| Formula | Space group | Case | Method | Remark | Theoretical energy band gap [eV] | experiment |
|---|---|---|---|---|---|---|
| soda niter (NaNO₃) | - | +1.2% isotropic strain within the (0001) plane | PBEsol | - | 3.02 | - |
| LiCo₃C | Pm3̄m | magnetic ordering: ferromagnetic | PBEsol | - | 0.00 | - |
| V₂O₅ | I4/mmm | 8 GPa | PBEsol | - | 0.00 | V2O5 (orthorhombic alpha-V2O5, Pmmn) at ambient pressure: optical gap = 2.47 eV (powder, UV-Vis absorption) |
| SnSSe | - | sheet | r2SCAN | - | 0.42 | - |
| Be | P6₃/mmc | - | PBE | - | 0.00 | band gap = 0 eV (a metal, no gap) |
| RbSn₂AsBr₂ | P6̄m2 | constrained to the RbPb₂AsBr₂ lattice | HSE03 | doubtful: the step to a band edge, which was taken from another method's bands, may not hold here | 0.00 | - |
| Na₂ZnBr₄ | Pnma | -2.25% biaxial strain parallel to (001), zero out-of-plane strain | HSE06@PBE | - | 5.03 | - |
| Ag₅CuSn₂ | Pmm2 | shear strain of +2.25% between the [010] and [100] directions | PBE+D3 | - | 0.00 | - |
| Fe₃Pt₂Ni₃ | P4̄m2 | - | LDA | - | 0.00 | - |
| Ni₂LiAg₃H₄ | C2 | constrained to the Pt₂LiAg₃H₄ lattice | PBEsol | - | 0.00 | - |
| Cd₃SSe₂ | Immm | - | HSE06 | - | 0.44 | - |
| LiH | Fm3̄m | - | GW (G₀W₀@PBE) | - | 4.83 | - |
| ScBa2NbO6 | P4/mmm | +4.5% biaxial strain in the (001) plane | B3LYP+D3(BJ)-ATM | - | 2.09 | - |
| SnSi₃ | R3m | - | PBEsol0 | - | 1.20 | - |
| WNb₃S₈ | P6̄m2 | -1% isotropic strain within the (0001) plane | r2SCAN | - | 0.00 | - |
| Ir₂Ag₂AlAs | P4mm | - | PBEsol | - | 0.00 | - |
| NiRhAl2 | P4/mmm | at 12 GPa | LDA | - | 0.00 | - |
| In₂GaAlP₄ | R3m | - | rSCAN | - | 1.18 | Al0.25Ga0.25In0.5P (alloy, F-43m): band gap = 2.25 eV (disordered alloy, at direct-indirect crossover composition) |
| TiSn2S5Se | P3m1 | +2.25% uniaxial strain along [0001] | GLLB-SC | - | 0.50 | - |
| Fe₆CoPt | P4/mmm | - | revPBE | - | 0.00 | - |
| wurtzite ZnSe | P6₃mc | - | LDA | - | 1.41 | band gap = 2.79 eV (hexagonal) |
| SiTeH₂ | P4/mmm | - | rev-vdW-DF2 | - | 0.00 | - |
| TiSiC₂ | P6₃mc | - | AM05+SOC | - | 0.98 | - |
| In₃GaSe₃S | P3m1 | +2% biaxial strain parallel to (0001), zero out-of-plane strain | r²SCAN+rVV10 | - | 0.64 | - |
| Al₂PAs | R3m | +4.5% biaxial strain parallel to (0001), zero out-of-plane strain | PBEsol | - | 1.32 | - |
| AlAs | - | sheet | LDA | - | 1.44 | - |
| GaN | - | +1% isotropic strain within the (0001) plane | r2SCAN | - | 2.24 | unstrained GaN (hexagonal, P63mc): band gap = 3.45 eV |
| BaPbSO₆ | F4̄3m | - | PBEsol | - | 0.00 | - |
| Ta3NbO10 | Amm2 | -3.6% biaxial strain in the (001) plane | HSE06@PBE | - | 4.92 | - |
| MgCdZnS3 | P3m1 | - | HSE06@PBE | - | 1.75 | - |
| Ca₂Cd₂SbAsI₂ | Fmm2 | shear strain of +2.4% between the [001] and [100] directions | PBEsol | - | 1.12 | - |
| TiSnS₄ | - | sheet, constrained to the ZrSnS₄ lattice | optB88-vdW | - | 0.16 | - |